DFT results

When AlB$_{5}$N$_{6}$ (P-62m, no. 189) (at 1 GPa) is calculated with HSE06@PBE, the theoretical smallest direct gap is 5.259 eV.
When lithium bismuthate (P2$_{1}$/c, no. 14) is calculated with DFT-PBEsol, the mean distance from the Bi site to its 6 nearest neighbours is 2.132 Å.
We ran DFT-PBE on La2SiGe (Pmn21) and found that its density of states within about 0.2 eV of the Fermi level is 0.793 states/eV per atom.
When TaW$_{3}$Ag (Cm, no. 8) (-1% uniaxial strain along [001]) is calculated with DFT-PBEsol, the volume is 16 Å³/atom.
We ran DFT-PBEsol on ordered PbZr$_{0.5}$Ti$_{0.5}$O$_{3}$ (Pmm2, no. 25) (+1.5% biaxial strain in the (010) plane, other dimensions held) and found that its energy relative to the unstrained cell is 4.534 meV/atom and its mean in-plane stress, positive in tension is 3.388 GPa.
When Ti$_{2}$W$_{3}$CN$_{4}$ (P3m1, no. 156) (-0.5% biaxial strain in the (0001) plane) is calculated with DFT-PBEsol, the lattice constant a is 2.854 Å, the lattice constant c is 13.91 Å, the density is 12.10 g/cm³, the mean distance to the nearest neighbour is 2.134 Å, the shortest distance from Ti to its first shell of neighbours is 2.112 Å and the longest distance from Ti to its first shell of neighbours is 2.199 Å.
We ran PET-OMat-S (machine-learned potential) on iron thiogermanate (Fd-3m, no. 227) (+1.6% biaxial strain in the (001) plane, other dimensions held) and found that its energy relative to the unstrained cell is 6.516 meV/atom and its mean in-plane stress, positive in tension is 3.860 GPa.
When zirconium(IV) telluride (P-3m1, no. 164) (+2% biaxial strain in the (0001) plane, other dimensions held) is calculated with LDA+SOC, the density of states within about 0.2 eV of the Fermi level is 0.334 states/eV per atom and the mean Fermi velocity is 4.715 10⁵ m/s.
We ran DFT-PBE on MnP-type nickel monosilicide (-2% biaxial strain in the (001) plane) and found that its volume is 12 Å³/atom. When unstrained NiSi (Pnma) is measured, the volume is 12.10 Å³/atom (diffraction).
When Mn3ZnCr8O16 (C222) is calculated with PBE+U, the largest spin moment on one atom is 4.570 μB.
We ran WC on a sheet of ZrPtS2Se2 and found that its electron effective mass is 0.39 m_e.
We ran DFT-PBEsol on ordered Ta$_{0.5}$Nb$_{0.5}$As$_{0.5}$P$_{0.5}$ (Pmm2, no. 25) (+1.6% uniaxial strain along [010]) and found that its volume is 16 Å³/atom.
We ran WC on PtCoB$_{2}$ (I-4m2, no. 119) and found that its density of states within about 0.2 eV of the Fermi level is 0.276 states/eV per atom.
We ran LAK on ThZn$_{2}$ (P6/mmm, no. 191) (+2.4% shear strain between [1-100] and [11-20]) (remark: doubtful) and found that its mean Fermi velocity is 3.521 10⁵ m/s.
When CuBiS$_{2}$ (P3m1, no. 156) (at 6 GPa) is calculated with PET-OMAD-S (machine-learned potential), the volume is 21 Å³/atom. In experiments on CuBiS2 (Pnma) at ambient pressure, the volume is 21.85 Å³/atom (diffraction).
We ran DFT-PBE on delta-hafnium(II) hydride and found that its formation energy is -0.5 eV/atom. Measurements on HfH2 (I4/mmm) find a formation enthalpy of -142 kJ/mol (H2 reaction calorimetry at 334 K).
When PbZrBr$_{6}$ (P312, no. 149) is calculated with rev-vdW-DF2, the lowest optical phonon at the zone centre (negative if imaginary) is 10.95 cm⁻¹.
When ScIn2AlO6 (Cm) is calculated with r2SCAN+D3(BJ), the volume is 12 Å³/atom.
We ran PET-OMat-S (machine-learned potential) on Fe$_{5}$ZnO$_{8}$ (F-43m, no. 216) (-1.2% uniaxial strain along [110]) and found that its energy relative to the unstrained cell is 0.929 meV/atom and its uniaxial stress, positive in tension is -2.083 GPa.
We ran DFT-PBEsol on ZrNbMo$_{2}$N$_{4}$ (P2/m, no. 10) (-1.5% biaxial strain in the (001) plane) and found that its lattice constant a is 4.949 Å, its lattice constant b is 2.855 Å, its lattice constant c is 5.807 Å, its density is 8.746 g/cm³, its mean distance to the nearest neighbour is 2.169 Å and its shortest distance from N to its first shell of neighbours is 2.137 Å.
When Mg$_{2}$PBr (P-6m2, no. 187) is calculated with HSE06@PBE, the theoretical smallest direct gap is 1.619 eV.
We ran DFT-PBEsol on ordered Sc$_{0.625}$Al$_{0.125}$In$_{0.25}$N (P2, no. 3) and found that its lattice constant a is 5.491 Å, its lattice constant b is 6.305 Å, its lattice constant c is 5.493 Å, its density is 5.495 g/cm³, its mean distance to the nearest neighbour is 2.177 Å and its β of the conventional cell is 109.4 °.
When Cs4HfSnCl12 (R-3m) (-1.5% biaxial strain in the (10-10) plane) is calculated with DFT-PBEsol, the volume is 30 Å³/atom.
We ran HSE06@PBE on Bi2O2Se (I4/mmm) and found that its theoretical band gap is 1.2 eV.